{"compound": "ordered AgGaTe0.5S1.5", "space_group": "C2, #5", "method": "r²SCAN+rVV10", "shear modulus [GPa]": 15, "elastic modulus (E) [GPa]": 42}
{"compound": "Zr3Cr2Ga6", "space_group": "Pmmn, #59", "method": "GGA-PBEsol", "magnetic moment [μB/atom]": 0.0}
{"compound": "Ir9In5B4", "space_group": "P-62m", "method": "r²SCAN", "shear modulus [GPa]": 86, "elastic modulus (E) [GPa]": 226}
{"compound": "Ti2GaN", "space_group": "P6_3/mmc, #194", "method": "r²SCAN", "K_0 [GPa]": 172, "experimental value": "bulk modulus 189 GPa (powder, synchrotron XRD in a diamond anvil cell to 50 GPa)"}
{"compound": "Ba2PtH6", "space_group": "Cmce, #64", "method": "r²SCAN", "magnetic moment [μB/atom]": 0.0}
{"compound": "KNa4Cl5", "space_group": "R-3m", "method": "TASK", "calculated TASK lowest direct band gap minus fundamental band gap [eV]": 0.00}
{"compound": "Gd2SCl4", "space_group": "C2/c, #15", "method": "r²SCAN+rVV10", "K_0 [GPa]": 57}
{"compound": "Co3O2F4", "space_group": "P2_1/c, #14", "method": "r²SCAN+U", "K_0 [GPa]": 140}